Task: estimate the r2SCAN result for magnesium metaniobate (MgNb$_2$O$_6$) (space group Pbcn).
Answer: volume 11.3 Å³ per atom
When it is measured, the volume is 11.31 Å³/atom (diffraction).

Q: What does r2SCAN+U give for a configurationally random alloy of Sn$_{0.062}$Ni$_{0.938}$O (space group Fm-3m)?
A: The mixing energy is 54.7 meV/atom, the interaction parameter is 1.867 eV per shared site, the density is 6.80 g/cm³ and the volume above Vegard's law is 0.6 %.

Task: estimate the HSE06 result for the (10-1) surface of Zn2GeSiN4 (space group P21) (ending in N (out of ZnN) over Zn (out of ZnN) and Zn, from the bulk band edges).
Answer: electron affinity 2.89 eV

Task: estimate the HSE06 result for chalcopyrite magnesium silicon diphosphide(110) surface (P-terminated, with MgSi beneath, from the bulk band edges).
Answer: electron affinity 3.90 eV